Calculated properties

- Hg5S4Se in I-4m2: PET-MAD-S 1.6 (machine-learned potential) volume per atom 26.8 A^3/atom
- LaMn2Si2 in I4/mmm, no. 139, [110] axis strained uniaxially by +1.5%: MACE-MPA-0 (machine-learned potential) volume per atom 17.5 A^3/atom [experimental value: unstrained LaMn2Si2 (I4/mmm): volume 18.03 Å³/atom (diffraction)]
- MgMnO2 in C2/m, no. 12: r2SCAN volume per atom 10.0 A^3/atom
- ZrPtS4 in P2/m, no. 10, under biaxial strain of -1% in the (100) plane: PET-MAD-S 1.6+D3(BJ) (machine-learned potential) volume per atom 20.5 A^3/atom